Computed values

Task: estimate the MACE-MPA-0+D3(BJ) (machine-learned potential) result for BaO8S2Sr (R-3, #148).
Answer: E_f -2.5 eV/atom

Task: estimate the r²SCAN+D4 result for the indium gallium phosphide InGa4P5 (I-4m2, #119).
Answer: static relative permittivity 12

Task: estimate the hybrid DFT (HSE06) result for Cl6CsCuPdRb (I-4m2, #119).
Answer: density of electronic states g(E) within roughly 0.4 eV on either side of the Fermi level 0.214 states/eV per atom and Γ-point frequency of the computational cell's topmost phonon branch 344.1 cm^-1

Task: estimate the HSE03 result for orthorhombic CuGeO3 (Pmma) (+0.5% biaxial strain in the (001) plane) (remark: not the ground state).
Answer: calculated bandgap 3.1 eV
In experiments on unstrained CuGeO3 (orthorhombic chain germanate, Pmma), the band gap is 3.5 eV (optical absorption).

Task: estimate the DFT (r2SCAN) result for Bi2FO4Sc (C2/m, #12).
Answer: calculated minimum direct energy gap 3.225 eV

Q: What does hybrid DFT (HSE06) give for ZrIr2Pt intermetallic (P4/mmm, #123)?
A: The E_f is -1.0 eV/atom.

Q: What does DFT (PBEsol) give for CdHgS4SnZn (Pm, #6) (remark: doubtful)?
A: The effective mass of electrons is 0.41 m0.

Q: What does DFT (PBEsol) give for La7In intermetallic (Fm-3m, #225) (under uniaxial strain of +3% in the [110] direction)?
A: The crystallographic density D_x is 7.035 g/cc, the mean nearest-neighbor separation is 3.545 Å, the shortest La–neighbor distance in the first coordination shell is 3.545 Å, the longest La bond length in the first coordination shell is 3.656 Å and the mean ε_trans is -0.761 %.